First-principles data

Ga4P3As (Pm), As_i^× center, 32-atom supercell / PBEsol (remark: doubtful) / net spin moment of the cell 0.333 μB / largest spin moment on one atom 0.080 μB
(010)-oriented AlSc2Y3N6 surface (C2/m), thickness t = 9.8 Å / PBEsol / ionization energy 3.1 eV
diindium trisulfide (Pbam), two-dimensional crystal, 1L / HISS / ionization energy 7.4 eV
hexagonal gallium monotelluride (P63/mmc), Sc_Ga center, substitution level 1/16 / HSE12s+SOC / calculated widest gap near the Fermi level 0.777 eV / calculated gap between filled and empty levels 0.777 eV; vs experimental value: GaTe (P63/mmc): smallest direct gap 1.45 eV (film, optical transmission)
Ga3InN4 (R3m), Cd_In center, substitution level 1/4 / PET-OMat-S (machine-learned potential) / substitution energy 1.7 eV
CoAsS (Pmn21), (010) surface, 13.6 Å film / r2SCAN+SOC / work function 4.6 eV
(11-20)-oriented Zr2SbP surface (P63/mmc), thickness t = 3.8 Å / PBEsol / density of states within about 0.2 eV of the Fermi level 0.531 states/eV per atom
Al7Ag2La3 (R-3m) / optB88-vdW / density of states within about 0.4 eV of the Fermi level 0.431 states/eV per atom
tetragonal strontium titanium trioxide, Cd_Ti center, substitution level 1/8 / r²SCAN / lattice constant a 5.543 Å / lattice constant c 7.972 Å / mean distance from the doped site to its 6 nearest neighbours 2.130 Å / change in volume per atom 2.769 %
CdHgMgTe3 (P3m1), Al_Hg center (site 2 of 2), substitution level 1/6 / PBE0 / calculated gap between filled and empty levels 0.000 eV
PtSnS2Te2 (P3m1) / r2SCAN+D3(BJ) / density of states within about 0.4 eV of the Fermi level 0.249 states/eV per atom
(001)-oriented Mo2Ta6Hf surface (C2/m), thickness t = 9.4 Å / r2SCAN+SOC (remark: doubtful: it includes the strain energy of another functional's geometry) / surface energy 2.8 J/m²
HfGe (Fm-3m), Si_Ge center, substitution level 1/16 / r2SCAN+SOC (remark: doubtful: it includes the strain energy of another functional's geometry) / substitution energy 0.2 eV
Sn6CuAu5 (P-31m) / r2SCAN+SOC (remark: doubtful: it includes the strain energy of another functional's geometry) / formation energy -0.1 eV per atom
Sn4Zn3AgCa2 (C222), Bi_Sn center (site 3 of 3), substitution level 1/12 / r²SCAN / substitution energy 0.2 eV
(001)-oriented thallium(I) astatide surface (Fm-3m), thickness t = 10.5 Å / LDA / ionization energy 5.5 eV